DFT results

Task: estimate the MACE-MPA-0 (machine-learned potential) result for wurtzite GaP (uniaxial strain ∥ [0001]: -1.6%).
Answer: cell volume per atom 20.8 Å3/atom
As measured, unstrained GaP (F-43m) has a volume of 20.24 Å³/atom (diffraction).

Task: estimate the SevenNet-l3i5+D3(BJ) (machine-learned potential) result for Ag2CdGeSe4 (No. 121).
Answer: cell volume per atom 26.2 Å3/atom

Q: What does Stillinger-Weber (force field) give for Cd3SSeTe (Imm2)?
A: The cell volume per atom is 28.6 Å3/atom.

Q: What does GGA-PBEsol give for ZnGa6SiN8 (No. 6) (at 6 gigapascals)?
A: The cell volume per atom is 10.8 Å3/atom.

Task: estimate the rSCAN result for ordered Ge0.75Si0.25 (No. 156).
Answer: cell volume per atom 22.1 Å3/atom

Task: estimate the GFN1-xTB (tight binding) result for ordered Ga0.4Al0.6P (No. 44).
Answer: cell volume per atom 21.8 Å3/atom

Q: What does PBEsol+D3 give for wurtzite SiC (uniaxial strain ∥ [1-100]: -1.2%)?
A: The cell volume per atom is 10.3 Å3/atom.
Experiment gives unstrained SiC (P63mc) a volume of 10.34 Å³/atom (diffraction).

Task: estimate the r²SCAN result for ordered InP0.5Sb0.5 (No. 160).
Answer: cell volume per atom 30.3 Å3/atom